Calculated properties

* Mg3BN3 (magnesium boronitride) (P4/mmm, tetragonal), biaxially strained by -1% in the (001) plane: TASK calculated band gap 1.6 eV
* Cr2MoWZr2 (C2/m, monoclinic): OFR2 formation enthalpy 0.0 eV atom⁻¹
* triclinic CaGe2O5: DFT-r2SCAN hole effective mass (harmonic mean over directions) 2.749 m_0
* Hf2CoIn (P4/mmm), spins alternating (001) planes: DFT-HSE06 electronic density of states near the Fermi level (within about 0.4 eV) 0.530 states/eV per atom, highest spin moment of any atom 1.651 μB
* Ni3Te4 (R-3m, rhombohedral): DFT-PBEsol volume per atom 20 Å³/atom
* Ag2CuF4 (Cmce, orthorhombic), biaxially strained by -0.5% in the (001) plane: DFT-PBEsol total magnetic moment per atom 0.1 μ_B/atom
* CrZr8 (I4/mmm, tetragonal): r²SCAN+rVV10 formation enthalpy 0.2 eV atom⁻¹
* C24H56BiI9N4 (P-1, triclinic), ε = +3% along [010], all other strain components zero: HISS calculated band gap 3.2 eV; vs lab value: unstrained C24H56BiI9N4 (P-1): optical gap = 1.58 eV (absorption onset)
* Na2Al2As3 (P21/c), +2.4% biaxial strain in the (010) plane, other dimensions held: DFT-HSE06 calculated band gap 1.9 eV
* As2BaCu4 (R-3m, rhombohedral), biaxially strained by -0.8% in the (0001) plane: DFT-HSE06 calculated band gap 0.0 eV
* MgSe5Sn4 (R-3m, rhombohedral): PET-OMat-S (machine-learned potential) C44 35.91 GPa, Hill-averaged Poisson ratio 0.298, longitudinal sound velocity vl (polycrystalline) 3.776 km/s, vt (polycrystal) 2.025 km/s, Debye temperature from elastic constants 225.8 K
* Co2NiSi3Ti3 (Cm, monoclinic), biaxially strained by -0.75% in the (001) plane: DFT-r2SCAN calculated band gap 0.0 eV
* Zn4STe3 (P3m1): Stillinger-Weber (force field) arithmetic mean of the Voigt and Reuss shear moduli 28.86 GPa, Young's modulus (Voigt–Reuss–Hill average) 76.71 GPa, C11 127.1 GPa, C12 64.22 GPa, C13 47.78 GPa, C33 105.5 GPa
* CaTe (calcium monotelluride) (R-3m, rhombohedral): r²SCAN+D3(BJ) volume per atom 43 Å³/atom; vs lab value: CaTe (Fm-3m): volume = 31.93 Å³/atom (diffraction)
* C2N2TaW3 (Cm, monoclinic), uniaxially strained by +0.8% along [001]: optB88-vdW electronic density of states near the Fermi level (within about 0.2 eV) 0.231 states/eV per atom
* GaMn2O6V (R3, rhombohedral), biaxially strained by +1.6% in the (0001) plane: DFT-r2SCAN electronic density of states near the Fermi level (within about 0.2 eV) 0.264 states/eV per atom, electron spin polarization in an energy window around EF 100 %, highest spin moment of any atom 4.168 μB, total energy per atom referenced to zero strain 5.493 meV per atom, ⟨σ∥⟩ (tension positive) 5.551 GPa